Computed values

gamma'-molybdenum monocarbide
functional: RPBE
orientation-averaged shear modulus G: 134 GPa
E_iso: 353 GPa
isotropic Poisson's ratio: 0.317
second-order elastic constant C11: 498 GPa
second-order elastic constant C12: 149 GPa
second-order elastic constant C13: 295 GPa
experiment: MoC (hexagonal): Poisson's ratio 0.204

PdSc (space group #221)
functional: GGA-PBEsol
E_f: -0.9 eV/atom
experiment: formation enthalpy -178.6 kJ/mol (powder, direct synthesis calorimetry)

Hg3Se2Br2 (space group C2/m)
functional: GGA-PBEsol
average volume per atom: 29 Å³/atom
experiment: volume 28.79 Å³/atom (diffraction)

MnP-type cobalt monophosphide
functional: GGA-PBEsol
bulk modulus: 222 GPa

cubic thorium oxide
functional: SCAN
average volume per atom: 15 Å³/atom
experiment: volume 14.57 Å³/atom (diffraction)

Au2Sc (space group #139)
functional: r2SCAN0
E_f: -0.9 eV/atom
experiment: formation enthalpy -250.2 kJ/mol (high-temperature direct synthesis calorimetry)

Cs (space group Im-3m)
functional: rev-vdW-DF2
total magnetic moment per atom: 0.0 Bohr magnetons per atom

orthorhombic holmium orthocobaltite
functional: r²SCAN
remark: 4f levels left out
calculated band gap E_g: 1.1 eV

molybdenum(V) fluoride (space group #12)
functional: optB86b-vdW
calculated minimum direct band gap: 0.25 eV

uranium tetraboride (space group #127)
functional: revPBE
average volume per atom: 10 Å³/atom
experiment: volume 9.96 Å³/atom (diffraction)

cadmium tetraphosphide (space group #14)
functional: vdW-DF-cx
lattice parameter a: 5.240 Å
cell length b: 5.135 Å
cell length c: 7.624 Å
lattice parameter β: 99.36 degrees
experiment: a = 5.27, b = 5.19, c = 7.66 Å (X-ray diffraction, on the paper's own axes)

orthorhombic aluminium tungstate
functional: optB86b-vdW
average volume per atom: 15 Å³/atom

Fe2P (space group P-62m)
functional: rVV10
lattice parameter a: 5.830 Å
cell length c: 3.450 Å
experiment: a = 5.865, c = 3.456 Å (Fe2P type)

perovskite potassium trifluorocobaltate(II), structure optimized with r2SCAN+U
functional: r2SCAN+U with independent particles and G0W0's gap
electronic dielectric constant: 2.20
experiment: electronic permittivity 2.25 (cubic perovskite)

beta-manganese monoboride
functional: vdW-DF-cx
average volume per atom: 8 Å³/atom
experiment: volume 8.58 Å³/atom (diffraction)

Nb2Tl4S11 (space group #2)
functional: HSEsol
average volume per atom: 26 Å³/atom
experiment: volume 25.44 Å³/atom (diffraction)